Calculated properties

## orthorhombic SnCd<sub>2</sub>O<sub>4</sub> (Pbam, orthorhombic), Re atom occupying a Sn lattice site, 1 in 4
r²SCAN results
remark: doubtful: differences from other cells or methods may come from unequal k-meshes, smearings or other settings
largest spin moment on one atom: 1.705 μB

## tetragonal Ag2CuSbSe4 (I-42m, #121)
rev-vdW-DF2 results
density of states within about 0.2 eV of the Fermi level: 0.282 states/eV per atom

## orthorhombic RhPt2B (Pmmn, #59), (100)-oriented surface, 8.3 Å thick film
HSE06 results
remark: doubtful: the cells may differ in a second way, such as a distortion that only some of them made, so their differences needn't come from the stated change
work function: 5.25 eV

## monoclinic Pd2Ni (C2/m, #12)
r²SCAN results
magnetic moment: 0.50 μB per atom

## tetragonal CaYRh4Ge4 (P4/mmm, #123), Zr_Y center, 1/4 substitution
SG4 results
remark: doubtful: it includes the strain energy of another functional's geometry
substitution energy: 1.06 eV

## monoclinic Rb4IrO4 (C2/m, #12), neutral O_i center, 36-atom simulation cell, with respect to the elemental phases
r2SCAN+rVV10 results
formation energy: -0.44 eV

## KCuS (Pnma), Cd substituting for Cu, 1 in 8
r2SCAN+rVV10 results
net spin moment of the cell: 1 μB
largest spin moment on one atom: 0.151 μB

## orthorhombic NbAu2 (Cmcm, #63), (001)-oriented surface, 12.0 Å thick film
r2SCAN+SOC results
work function: 4.90 eV

## tetragonal MoWFe6Si4 (I4/mmm, #139)
MS2 results
remark: doubtful: it includes the strain energy of another functional's geometry
formation energy: -0.21 eV per atom

## tetragonal MgPd5Ag4 (P4/mmm, #123)
PET-OMat-S (machine-learned potential) results
volume: 16.4 Å³ per atom

## θ-CuGa2 (P4/mmm, #123), (001)-oriented surface, 17.3 Å thick film
r²SCAN results
density of states within about 0.2 eV of the Fermi level: 0.363 states/eV per atom

## monoclinic magnesium chromate (C2/m, #12), neutral V_Mg center (site 2 of 2), simulation box of 24 atoms
TM results
net spin moment of the cell: 1.998 μB
largest spin moment on one atom: 0.524 μB

## tetragonal Nb5Pd4As4 (I4/m, #87), (110)-oriented surface, 7.4 Å thick film
vdW-DF2 results
work function: 4.60 eV

## tetragonal Rb2MgCl2Br2 (I4/mmm, #139), (100)-oriented surface, 10.0 Å thick film
HSE06 results
ionization energy: 6.57 eV

## triclinic Be4SiGe3P2Sb2As4 (P1, #1)
SOGGA11 results
remark: doubtful: it includes the strain energy of another functional's geometry
energy of mixing from Be2Ge2PSbAs2 and Be2Si2PSbAs2 in the P1 structure: -0.169 meV/atom

## monoclinic ZrSe2Br2 (C2/m, #12), Te_Br center, 1/12 substitution
r2SCAN+D3(BJ)-ATM results
net spin moment of the cell: 1 μB
largest spin moment on one atom: 0.538 μB

## monoclinic Sr5N2S2 (C2/m, #12)
r²SCAN results
volume: 25.3 Å³ per atom

## HfWN2 (P-6), Mo substituting for W (3-fold site), 11.1% Mo
r²SCAN results
lattice constant a: 5.231 Å
lattice constant c: 5.824 Å
mean distance from the doped site to its 3 nearest neighbours: 2.019 Å
change in volume per atom: -0.059 %

## monoclinic WMo2ReSe8 (Pm, #6)
r2SCAN+D3(BJ) results
formation energy: -0.56 eV per atom

## monoclinic SnPt3S4Se4 (Cm, #8)
optB88-vdW results
remark: doubtful: the gap is so narrow that the bands may be inverted
hole mass (harmonic mean over directions): 0.441 m_e

## double perovskite strontium nickel tungstate (I4/m, #87)
PBEsol results
calculated widest gap near the Fermi level: 0.760 eV
calculated gap between filled and empty levels: 0.760 eV
experimental value: band gap = 3.17 eV (powder, diffuse reflectance)

## monoclinic PdAu6In2 (C2/m, #12), (010)-oriented surface, 6.2 Å thick film
PBEsol results
density of states within about 0.2 eV of the Fermi level: 0.307 states/eV per atom

## hexagonal Ti2PtNiAl2 (P-6m2, #187), neutral Al_Pt center, 36-atom simulation cell, with respect to the elemental phases
r2SCAN+SOC results
remark: doubtful
formation energy: 1.80 eV

## tetragonal Nb5Mo4 (I4/mmm, #139), (101)-oriented surface, 12.1 Å thick film
HSE06 results
remark: doubtful: it includes the strain energy of another functional's geometry
surface energy: 3.04 J/m²